Simulation summary

compound  space group  system  method  remark  result  experiment
orthorhombic ordered Si₀.₅Ge₀.₁₂₅Sn₀.₃₇₅  Pmm2  (010) plane strained biaxially by -0.8%  DFT (r2SCAN)  -  largest Si–ligand distance in the first coordination shell 2.572 Å; out-of-plane strain ε⊥ for the (010) orientation 0.420 %  -
trigonal TaMo₃S₄Se₂Te₂  P3m1  -  HSE06+D3(BJ)  -  density of states N(E) averaged over approximately EF ± 0.4 eV 0.234 states/eV per atom  -
orthorhombic Pt₂CuLi  Pmmm  using the Pt₂CuZn cell parameters  DFT (r2SCAN)  -  mean nearest-neighbor separation 2.643 Å; average distance from the Li site to its 12 nearest neighbors 2.699 Å  -
hexagonal HfZrCSb  P6₃mc  -  DFT-PBEsol  -  electron-phonon resistivity at 300 K 21 μΩ-cm  -
Be2AgGaSe4  I-42m  -  DFT (r2SCAN)  -  directionally averaged hole effective mass (harmonic mean) 0.377 mₑ  -
MgCdS2  R3m  at 6 GPa  PBEsol+D3(BJ)  -  volume per atom 21 Å³ per atom  -
cubic B₄As₃P  P4̄3m  -  MS1  -  volume per atom 13 Å³ per atom  -
rhombohedral In₆AlP₄As₃  R3m  -  DFT (r2SCAN)  -  formation energy from the elements -0.4 eV/atom  -
stannite-type CuZn₂InS₄  -  uniaxial strain ∥ [110]: +2.4%  hybrid DFT (HSE06)  -  calculated VBM–CBM gap 2.0 eV  -
Ba2SH2  P-3m1  at 6 GPa  DFT (r2SCAN)  -  lattice constant a 4.311 Å; c 7.065 Å; D_calc 4.509 g/cm^3; mean nearest-neighbor separation 2.686 Å; shortest Ba–X distance (X in the first shell) 2.588 Å; largest Ba–ligand distance in the first coordination shell 2.632 Å  -
SrMgIn4Pd2  Immm  -  optB86b-vdW  doubtful: it includes the strain energy of another functional's geometry  formation energy from the elements -0.5 eV/atom  -
Sc2O2S  P-3m1  -1.5% uniaxial strain along [0001]  QSGW  -  calculated direct gap Eg,dir 4.819 eV  -
monoclinic Y₄Te₃S₄  C2/m  +1.2% [100]/[010] shear strain  DFT (r2SCAN)  -  mean nearest-neighbor separation 2.750 Å; shortest S–X distance (X in the first shell) 2.680 Å; largest S–ligand distance in the first coordination shell 2.760 Å  -
orthorhombic ordered Sn₀.₂₅Ge₀.₁₂₅Si₀.₆₂₅  Pmm2  -  hybrid DFT (HSE06)  -  directionally averaged hole effective mass (harmonic mean) 0.161 mₑ; polycrystalline shear modulus in the Voigt-Reuss-Hill approximation 52.44 GPa; Hill Young's modulus EH 128.2 GPa; Voigt-Reuss-Hill Poisson ratio ν_VRH 0.223; theoretical Vickers hardness (Hv, empirical model) 7.918 GPa; aggregate compressional wave velocity VP 6.101 km/s  -
half-Heusler TiPdGe  -  (110) plane strained biaxially by +1.5%, remaining dimensions unchanged  PET-OMat-S (machine-learned potential)  -  energy relative to the unstrained structure 7.025 meV/atom; mean in-plane stress (negative in compression) 4.122 GPa  -
trigonal SrPbCu₂O₂S₂  P3m1  -  r2SCAN+rVV10  -  frequency of the lowest Γ-point optical mode (negative values denote imaginary frequencies) 42.74 1/cm  -
cubic spinel CdV₂O₄  -  -  DFT (r2SCAN)  not the ground state  largest single-site spin moment (m_max) 1.664 μB  CdV2O4 (I41/amd): ordered moment = 1.19 μB (powder, for V)
trigonal AgCu₂Al₃  P3̄m1  -  BLYP  -  volume per atom 15 Å³ per atom  -
triclinic CaMg₃As₂N₆  P1  -  DFT-PBEsol  -  calculated VBM–CBM gap 2.5 eV  -
rhombohedral Li₃Ag₃Sb₂O₈  R3  -  hybrid DFT (HSE06)  doubtful: it includes the strain energy of another functional's geometry  ΔE_mix vs. P4̄3n Ag₃SbO₄ and P4̄3n Li₃SbO₄ 19.99 meV/atom  -
tetragonal PtAg₂  I4/mmm  -  SCAN  -  formation energy from the elements 0.0 eV/atom  -
monoclinic Cs₂OsO₂F₄  C2/m  uniaxial strain ∥ [001]: -2.4%  DFT (r2SCAN)  -  volume per atom 19 Å³ per atom  -
monoclinic Ti₆Al₃C₂N  Cm  (010) plane strained biaxially by -2.4%  DFT (r2SCAN)  -  frequency of the lowest Γ-point optical mode (negative values denote imaginary frequencies) 181.4 1/cm  -
Cu2SnSiO6  Pmm2  +1.5% shear strain between [100] and [010]  DFT (r2SCAN)  not the ground state; doubtful: it relaxed to a cell whose proportions differ from the given one's by over 8%  frequency of the lowest Γ-point optical mode (negative values denote imaginary frequencies) 29.83 1/cm  -